crystal & space group & case & functional & remark & result & measured \\
\hline
Ti$_2$CTe$_2$ & I4/mmm & freestanding sheet, 3-layer stack & DFT (LDA) & - & cleavage energy 0.28 J/m² & - \\
AuCoNi2Sn4 & P2/m & - & DFT-PBE & doubtful: it includes the strain energy of another functional's geometry & formation energy referenced to the P2/m phases of AuNi$_3$Sn$_4$ and AuCo$_3$Sn$_4$ -12.65 meV/atom & - \\
Sn$_2$Ge$_3$Se$_2$Te$_3$ & Cm & (010) surface, film thickness 6.3 Å & DFT-PBEsol & - & electron affinity χ 4.30 eV & - \\
LaPdPt4 & Cmmm & - & DFT-PBEsol & - & ΔE$_f$ -0.69 eV per atom & - \\
GaIn$_2$LuO$_6$ & R3 & neutral In-on-Ga antisite defect (In$_\text{Ga}$), periodic cell with 40 atoms & PBE+D4 & - & calculated largest spacing between adjacent energy levels near the Fermi level 2.004 eV; calculated E$_{gap}$ (HOMO-LUMO) 2.004 eV & - \\
Mg$_2$SSe & P4/mmm & (110) surface, film thickness 8.0 Å & DFT (r2SCAN) & - & electron affinity χ 2.79 eV & - \\
Ta$_6$B$_4$AlSi & C2/m & - & DFT (LDA) & - & ΔE$_f$ -0.46 eV per atom & - \\
Mo & - & (001) surface, film thickness 12.6 Å & DFT-PBE & - & WF 3.82 eV & work function = 4.53 eV (bcc, single crystal, (001) face) \\
AlCo$_8$NbTa$_2$ & C2/m & - & DFT-PBE & - & avg. distance from Ta to its 12 NNs 2.620 Å; avg. distance from Nb to its 12 NNs 2.605 Å & - \\
Al$_2$GaNi$_2$ & P3m1 & (11$\bar{2}$0) surface, film thickness 8.0 Å & DFT-PBEsol & - & calculated band-gap energy 0.00 eV & - \\
CoNi3Si8 & Pm-3m & Fe substituting for Ni, 1 in 12 & DFT-PBEsol & doubtful & energy of substitution -0.97 eV & - \\
ZrHfO$_3$Te & Pmm2 & freestanding sheet, 2-layer stack & PBE+D3(BJ) & - & ⟨d$_{NN}$⟩ 2.176 Å; thickness t measured between outermost atomic centres 13.96 Å; average spacing between adjacent layers 8.225 Å & - \\
Sb$_2$SeTe$_2$ & R3m & freestanding sheet, 1L & r²SCAN+D4 & - & calculated minimum vertical band gap 1.010 eV & bulk Sb2SeTe2 (alloy, R-3m): band gap = 0.24 eV (300 K, infrared transmission) \\
CoCu & C2/m & (100) surface, 12.1 Å film & DFT-PBEsol & - & WF 4.97 eV & - \\
Pd$_2$Ir & Cmmm & (010) surface, film thickness 11.6 Å & DFT-PBEsol & - & WF 5.45 eV & - \\
Zr2Se3Te & Cm & sheet, 2 layers & DFT (r2SCAN) & - & calculated band-gap energy 0.00 eV & - \\